DFT results

1. LaAgOSe [#129], uniaxially strained by -1% along [001]: r2SCAN+D3(BJ)-ATM static dielectric constant 20
2. Ba-La-Hg compound BaLa2Hg3 [#123], in the unit cell of CaLa2Hg3: PET-OMAD-S (machine-learned potential) (remark: without LO-TO splitting) highest optical phonon frequency at Γ 107 cm⁻¹
3. ZrIrP (zirconium iridium phosphide) [#189]: HSE06 average DOS within approximately ±0.2 eV of the Fermi level 0.475 states/eV per atom
4. Mg3ZnO4 [P3m1], -0.75% biaxial strain in the (0001) plane: PBE0 theoretical energy gap 4.6 eV
5. Ti2AlN MAX phase: r2SCAN+rVV10 ΔEf -1.3 eV/atom
6. Pd-Sn compound Pd5Sn7 [#107]: r2SCAN+rVV10 ΔEf -0.4 eV/atom
7. AsTe2 [C2/m]: PBEsol+D3(BJ) cell volume per atom 26 Å3/atom
8. Sc2AlN3 [I4/mmm], at 3 GPa: PET-MAD-S 1.6+D3(BJ) (machine-learned potential) cell volume per atom 10 Å3/atom
9. PbSn4SeTe4 [#139]: LDA (remark: doubtful: it includes the strain energy of another functional's geometry) ΔEf -0.3 eV/atom
10. CdGa2Se4 [P-42m]: HSE06 (remark: without LO-TO splitting) highest optical phonon frequency at Γ 272 cm⁻¹ [experimental value: CdGa2Se4 (I-4): highest zone-centre phonon 257 cm⁻¹ (single crystal, room-temperature Raman)]
11. monoclinic Cu2SiS3 [#9], uniaxial [001] strain of +3.6%, laterally clamped: HSE06 theoretical minimum direct band gap 2.180 eV, E(ε) − E(0) 9.501 meV per atom, uniaxial stress (tension positive) 4.611 GPa [experimental value: unstrained Cu2SiS3 (Cc): band gap 2.56 eV (powder)]
12. Mg2CdZnO4 (magnesium cadmium zinc oxide) [#121], biaxial ε∥ = +2.4%, (001) plane: r2SCAN strain along the (001) plane normal -4.115 %
13. Cu3AgBr4 (copper silver bromide) [#215]: r2SCAN ΔEf -0.4 eV/atom
14. LaAuO3 (lanthanum gold oxide) [#167]: r2SCAN (remark: doubtful) lowest Γ-point phonon frequency excluding acoustic modes (imaginary reported as negative) -216.7 cm⁻¹
15. Ag2HSeI [P21/m], on the lattice of K2HSeI: HSE06 (remark: doubtful: a control may not isolate what it is meant to, or may not be quite as described) theoretical minimum direct band gap 2.384 eV
16. WNb [Fd-3m], on the lattice of TaNb: r2SCAN average DOS within approximately ±0.2 eV of the Fermi level 0.795 states/eV per atom, mean Fermi speed 6.111 10⁵ m/s, polarization-averaged intraband plasma energy 7.368 eV, direction-averaged ρλ 6.834 10⁻¹⁶ Ω m²